LDA predicts that a neutral Zr-on-Ti antisite (site 2 of 3) in ZrTi3Si4 (Pm) (32-atom cell, from the pure elements) (remark: doubtful: it includes the strain energy of another functional's geometry) has a formation energy of -0.36 eV.
LDA gives a nitrogen substitutional on sulfur in PtPdSe3S (No. 4) (1 in 4) (remark: doubtful: it includes the strain energy of another functional's geometry) a substitution energy of 1.82 eV.
AM05 predicts that the (110) surface of alpha-Sn (Fd-3m) (11.8 Å film, hydrogen-capped) has a surface energy relative to the bulk and H2 molecules of 0.367 J/m².
HSE06@PBE predicts that LiNbO3-type LiTaO3 has a calculated band gap of 5.66 eV. When it is measured, the band gap is 4.8 eV (powder, UV-vis diffuse reflectance).
GGA-PBEsol gives Li2TiSiO5 (No. 129) a density of 3.105 g/cm³, a mean distance to the nearest neighbour of 1.745 Å, a lattice constant a of 6.433 Å, a lattice constant c of 4.389 Å and a mean distance from Si to its 4 nearest neighbours of 1.638 Å. Measurements on it find a = 6.438, c = 4.4 Å (X-ray powder diffraction).
PET-OMat-S (machine-learned potential) gives Nb2CN(10-10) (No. 166) (5.4 Å film) a surface energy of 2.45 J/m².
r2SCAN+rVV10 gives a carbon substitutional on boron (next to 2 B, 3 Fe and 4 Ni) in FeNiB2 (No. 31) (1 in 16) a density of states within about 0.4 eV of the Fermi level of 0.473 states/eV per atom, a spin polarisation near the Fermi level of -13.01 %, a net spin moment of the cell of 11.96 μB and a largest spin moment on one atom of 1.643 μB.
LDA predicts that an atomically thin sheet of ordered InTe0.5Se0.5 (No. 160) (1 layer) has a calculated band gap of 1.00 eV.